{"formula": "MnP-type iridium monosilicide", "xc": "GGA-PBEsol", "DOS within ~0.2 eV of E_F [states/eV per atom]": 0.400}
{"formula": "rhombohedral Ga4Lu3InO12", "sg": "R3, rhombohedral", "xc": "r²SCAN", "remark": "doubtful: it includes the strain energy of another functional's geometry", "heat of formation [eV atom⁻¹]": -2.56}
{"formula": "monoclinic ordered Sn1.5GeSi0.5N4", "sg": "Pm, monoclinic", "xc": "DFT-LDA", "calculated maximum gap around the Fermi energy [eV]": 1.224, "calculated E_LUMO − E_HOMO [eV]": 1.224}
{"formula": "monoclinic zinc metasilicate", "sg": "C2/m, monoclinic", "xc": "rigid-ion Morse (force field)", "remark": "doubtful: it relaxed to a cell whose proportions differ from the given one's by over 8%", "mean atomic volume [Å3/atom]": 10.8, "lab value": "ZnSiO3 (C2/c): volume = 11.05 Å³/atom (diffraction)"}
{"formula": "HfTiGe2Si2", "sg": "F222", "xc": "PET-OMat-S (machine-learned potential)", "VRH shear modulus G [GPa]": 84.43, "Hill Young's modulus E_H [GPa]": 205.7}
{"formula": "monoclinic CsReN2F2(001) surface", "sg": "C2/c, monoclinic", "case": "slab thickness = 6.1 Å", "xc": "GGA-PBEsol", "ionization potential (IP) [eV]": 5.40}
{"formula": "TlIn2I3", "case": "atomically thin sheet", "xc": "HSE", "ionization potential (IP) [eV]": 5.29}
{"formula": "monoclinic In2Al2N3As(010) surface", "sg": "Cm, monoclinic", "case": "slab thickness = 5.3 Å", "xc": "GGA-PBEsol", "CBM depth below vacuum [eV]": 4.55}
{"formula": "rhombohedral ScSbSe2Te", "sg": "R3m, rhombohedral", "case": "atomically thin sheet, 1 monolayer", "xc": "DFT-LDA", "remark": "doubtful", "ionization potential (IP) [eV]": 5.78}
{"formula": "1T-NiTe2", "sg": "P-3m1", "case": "(10-10) surface, 13.3 Å film", "xc": "GGA-PBEsol", "E_surf [J m-2]": 0.62}
{"formula": "211 MAX phase vanadium aluminum carbide", "case": "neutral C_Al center, 32-atom supercell, referenced to the pure elements", "xc": "MACE-MPA-0 (machine-learned potential)", "formation energy [eV]": 3.86}
{"formula": "CdTeMoO6", "sg": "P-421m", "xc": "rev-vdW-DF2", "a-axis lattice constant [Å]": 5.301, "unit-cell parameter c [Å]": 9.058, "ρ_calc [g/cm³]": 5.637, "avg. NN distance r_NN [Å]": 1.880, "average interlayer spacing [Å]": 9.058, "lab value": "a = 5.284 Å (tetragonal), density = 5.682 g/cm³ (tetragonal, calculated from X-ray cell)"}